Computed values

## wurtzite MgS [P63mc], started as wurtzite
PBEsol results
V/N: 22.5 Å^3/atom
expt.: MgS (Fm-3m): volume 17.61 Å³/atom (diffraction)

## tetragonal FeRuSrP2 [I-4m2, No. 119]
RPA@r²SCAN results
formation enthalpy: -0.80 eV atom⁻¹

## tetragonal CuAgTa [P4/nmm, No. 129]
optB88-vdW results
formation enthalpy: 0.07 eV atom⁻¹

## monoclinic C18H12N2O2 [C2, No. 5]
r²SCAN+D3(BJ) results
cell length a: 15.60 Å
length of lattice vector b: 7.963 Å
unit-cell edge length c: 5.399 Å
mass density: 1.431 g/cm^3
average distance from each atom to its closest neighbor: 1.163 Å
cell angle beta (conventional cell): 93.79 deg

## hexagonal Ti4GeC2P [P-6m2, No. 187], -0.5% [11-20] uniaxial strain
r2SCAN results
V/N: 13.0 Å^3/atom

## orthorhombic CS2 [Pbcn, No. 60], pressure: 2 GPa
HSE06+D3 results
V/N: 23.2 Å^3/atom

## trirutile VTa2O6, +3% equibiaxial strain in (001)
MACE-MPA-0 (machine-learned potential) results
remark: not the ground state
strain energy: 20.17 meV per atom
⟨σ∥⟩ (tension positive): 8.718 GPa

## orthorhombic MnLiPO [Pmma, No. 51]
PBEsol results
maximum local spin moment: 2.424 μB